DFT results

[HSE06] K3AsTe4 (Pnma): calculated minimum vertical gap between the valence and conduction bands = 1.10 eV
[HSE06] PdLi2Cl4 (Cmce): calculated bandgap = 3.1 eV
[PBE] FeVB (P-62m): total magnetic moment per atom = 0.1 μB per atom
[HSE06] double perovskite WCaSr2O6 (P21/c): calculated bandgap = 4.7 eV [expt.: band gap 3.6 eV (powder, diffuse reflectance)]
[PBE] PtMgB (P213), no spin: formation energy = -0.3 eV per atom
[r2SCAN] Co5Fe3B2 (P4/mbm): formation energy = -0.2 eV per atom
[r2SCAN+U] Ca2YMo3O8 (R-3m): largest atom-resolved magnetic moment = 1.79 Bohr magnetons, magnetisation μ_0M = 0.00 T, E(lowest non-FM order) − E(FM) = -49 meV per magnetic atom
[r2SCAN] TiZnCu2S4 (I-42m): total magnetic moment per atom = 0.0 μB per atom
[PBE] Li5OBr3 (P4/mmm): density = 3.12 g/cm³, E_coh per atom = 3.28 eV per atom
[PBE] TaB (I41/amd): total magnetic moment per atom = 0.0 μB per atom
[r2SCAN] PdHf2 (I4/mmm): G = 57 GPa, modulus of elasticity = 152 GPa
[HSE06] Cs2SiF6 (Fm-3m): volume = 20 Å³/atom [expt.: volume 19.52 Å³/atom (diffraction)]
[r2SCAN] LiNaGeO3 (Cm): volume = 13 Å³/atom
[PBEsol+DMFT at 600 K with a fixed double counting, paramagnetic] Co4Mn4C (I4/mmm), double counting: fixed, kelvin: 600: band gap of the paramagnetic state from DMFT = 0.0 eV, largest long-time local moment (z component, paramagnetic DMFT) = 3.1 Bohr magnetons, max. local √⟨m_z²⟩ (DMFT) = 3.36 Bohr magnetons
[r2SCAN+U] VBa2Si2O7I (P4bm): total magnetic moment per atom = 0.0 μB per atom
[r2SCAN+U] CoNi2O4 spinel (Fd-3m): largest atom-resolved magnetic moment = 2.72 Bohr magnetons, magnetisation μ_0M = 0.17 T, Fermi-level spin polarization magnitude = 100 %, E(lowest non-FM order) − E(FM) = -106 meV per magnetic atom
[PBE] Tm2AlSi2 (Immm): G = 59.5 GPa, modulus of elasticity = 147 GPa
[PBE] anatase-type ZrO2 (I41/amd): incompressibility = 172 GPa [expt.: ZrO2 (ZrO2 type, 7-coordinated, P21/c): bulk modulus 210 GPa]
[r2SCAN, at 300 K with vibrations] WCaO4 (I41/a): V(300 K) from r2SCAN with phonon contributions = 13.18 Å³/atom [expt.: volume 13.03 Å³/atom (diffraction)]
[r2SCAN] GaCuCa (Pnma): density = 4.97 g/cm³, energy relative to competing phases = -3 meV per atom, E_coh per atom = 3.32 eV per atom, density of states at the Fermi level = 0.41 per eV per atom
[r2SCAN] Be2NiTaB2 (Cmmm): incompressibility = 238 GPa
[r2SCAN] BeLiH3 (P-1): total magnetic moment per atom = 0.0 μB per atom
[PBE] KMn3O6 (Cmcm): density = 3.61 g/cm³, energy relative to competing phases = -19 meV per atom, E_coh per atom = 4.92 eV per atom, density of states at the Fermi level = 0.63 per eV per atom
[PBE] orthorhombic PdSi: G = 58 GPa, modulus of elasticity = 154 GPa
[r2SCAN] AlIn2F5 (P4/mmm): total magnetic moment per atom = 0.0 μB per atom
[DD-r2SCANH with spin-orbit coupling] AgBr (P42/mmc): calculated bandgap = 2.4 eV [expt.: AgBr (Fm-3m): band gap 2.7 eV (indirect)]
[r2SCAN] Au2PtLiO4 (P2/m) (remark: the magnetic order is undecided): largest atom-resolved magnetic moment = 0.13 Bohr magnetons, magnetisation μ_0M = 0.09 T, Fermi-level spin polarization magnitude = 23 %, E(lowest non-FM order) − E(FM) = 2 meV per magnetic atom
[r2SCAN+U+rVV10] MnAg2I4 (I-42m): volume = 36 Å³/atom
[r2SCAN] B2 CoSi, no spin: formation energy = -0.3 eV per atom [expt.: CoSi (P213): formation enthalpy -0.5224 eV/atom (298 K)]
[r2SCAN] WPb2O5 (C2/c): total magnetic moment per atom = 0.0 μB per atom
[PBE] PtPdNi (Pmmm): volume = 14 Å³/atom
[HSE06] LiGeN2 (Pna21): largest atom-resolved magnetic moment = 0.59 Bohr magnetons, magnetisation μ_0M = 0.25 T, E(lowest non-FM order) − E(FM) = 6 meV per magnetic atom